Ir₂CoGa₄ [R-3m], point defect Ru_{Ir}, 1/8 substitution; PBEsol+DMFT; max. long-lived d moment (PM state): 0.345 Bohr magnetons; largest equal-time local magnetic moment of any d shell: 1.436 Bohr magnetons
TiIr(010) slab [Cmcm], thickness t = 12.2 Å; DFT (r2SCAN); ⟨dNN⟩: 2.623 Å; vertical distance between the film's topmost and bottommost nuclei: 10.74 Å; shortest interatomic contact: 2.515 Å
YbCuAs2 [P4/nmm], (100) surface, 5.8 Å film; r2SCAN+SOC (remark: doubtful: it includes the strain energy of another functional's geometry); surface formation energy: 1.24 J m-2
WSe₂ [P-6m2], point defect Ta_{W} (site 1 of 3), 1/12 substitution; r2SCAN+rVV10; a: 3.319 Å; lattice parameter c: 26.25 Å; average nearest-neighbor distance at the 6-coordinate dopant site: 2.562 Å; relative change in volume per atom: 0.051 %
AlB4N5 [I-4]; WC; calculated width of the largest electronic gap close to EF: 3.907 eV; calculated energy gap between occupied and unoccupied states: 3.907 eV
WO₃ [Pm-3m], point defect Au_{W}, 1/8 substitution; DFT (r2SCAN); a: 3.799 Å; average nearest-neighbor distance at the 6-coordinate dopant site: 1.944 Å; relative change in volume per atom: 0.235 %
Pt2GeSn [Pmmn]; optB88-vdW; volume: 19.7 A^3/atom
Mg₃MoO₆ [R3], point defect Au_{Mg} (site 2 of 3), 16.7% Au substitution; hybrid DFT (HSE06); calculated energy gap between occupied and unoccupied states: 1.386 eV; total spin magnetic moment of the cell: 1 Bohr magnetons; highest spin moment of any atom: 0.473 Bohr magnetons
Ti₃WCo₂(110) slab [P4/mmm], thickness t = 8.6 Å; DFT (r2SCAN); DOS within ~0.2 eV of EF: 0.940 states/eV per atom
LaZn₃Ge [Fmm2]; MACE-MPA-0 (machine-learned potential); bulk elastic modulus: 75 GPa
FeIr₂Pt(100) slab [I-4m2], thickness t = 5.7 Å; DFT (r2SCAN); total magnetic moment per atom: 1.01 μB per atom
SrSiO3 [Pm-3m], Bi substituting for Sr, 1 in 8; hybrid DFT (HSE06); calculated width of the largest electronic gap close to EF: 4.329 eV; calculated energy gap between occupied and unoccupied states: 0.000 eV
chalcopyrite AgAlSe2 [I-42d], P substituting for Al, 1 in 8; mBJ; calculated width of the largest electronic gap close to EF: 1.393 eV; calculated energy gap between occupied and unoccupied states: 1.393 eV [observed: undoped AgAlSe2 (I-42d): band gap 2.55 eV]
PtNi2CuAl4 [Pmmm], neutral Al-on-Cu antisite, 32-atom cell, from the pure elements; r2SCAN+rVV10; defect formation enthalpy ΔHf: 0.82 eV
Ti₃Se₄ [P6₃/m], point defect Ge_{Ti}, 1/12 substitution; DFT (PBEsol); substitutional energy: 3.38 eV
Cu₈Sb [I4/mmm], point defect Bᵢ[0], periodic cell with 27 atoms; DFT-LDA; DOS within ~0.4 eV of EF: 0.296 states/eV per atom
Ca2LaCu [P4mm], Au substituting for Cu, 1 in 8; hybrid DFT (HSE06); substitutional energy: -1.47 eV
Y4SiAs2Se [I-4m2], (100) surface, 5.7 Å film; SOGGA (remark: doubtful: it includes the strain energy of another functional's geometry); surface formation energy: 0.82 J m-2
ordered Ca₂Co₂Si₀.₅Ge₀.₅N [C2/m]; MACE-MPA-0 (machine-learned potential); transverse elastic wave velocity in the polycrystal: 2.691 km s⁻¹; elastic Debye temperature θD: 351.8 K
Ni₄AuGa₃ [P4/mmm], point defect Vac_{Au}[0], periodic cell with 32 atoms; hybrid DFT (HSE06); DOS within ~0.4 eV of EF: 0.372 states/eV per atom
TiCo [Pnma], (010) surface, 10.2 Å film; hybrid DFT (HSE06) (remark: doubtful: it includes the strain energy of another functional's geometry); surface formation energy: 2.44 J m-2
NbRu₃ [P6₃/mmc]; DFT (r2SCAN); volume: 14.5 A^3/atom
In3AlN4 [Pmm2], neutral Al vacancy, 32-atom cell, from the pure elements; DFT (r2SCAN); defect formation enthalpy ΔHf: 9.07 eV
Ca6Sn2O [Fm-3m], neutral Sn vacancy, 36-atom cell; DD-RSH-CAM; highest spin moment of any atom: 0.024 Bohr magnetons
ordered SrTe₂.₅Se₀.₅ [Cmm2]; DFT (PBEsol); formation energy from the elements: -0.81 eV atom⁻¹
GdNi₄As₂(001) slab [P4₂/mnm], thickness t = 9.3 Å; hybrid DFT (HSE06) (remark: doubtful: it includes the strain energy of another functional's geometry); surface formation energy: 1.17 J m-2
Sc₃Zn₇Ga₂ [C2/m]; DFT (PBEsol); DOS within ~0.4 eV of EF: 0.620 states/eV per atom
SrMgPt2Zn [I-4m2], La substituting for Sr, 1 in 5; DFT (PBEsol); DOS within ~0.4 eV of EF: 0.386 states/eV per atom
ordered Hf₀.₈Zr₀.₂C [I4/mmm], point defect Hᵢ[0], periodic cell with 50 atoms; HSEsol; DOS within ~0.4 eV of EF: 0.092 states/eV per atom
Pd₁₇PtTe₁₂ [Amm2]; HISS; DOS within ~0.4 eV of EF: 0.409 states/eV per atom
Nb₆MoCr(100) slab [I4/mmm], thickness t = 11.3 Å; DFT (r2SCAN); calculated band gap: 0.00 eV
HfNbPd [P4/nmm], (100) surface, 6.8 Å film; DFT (r2SCAN); DOS within ~0.2 eV of EF: 0.952 states/eV per atom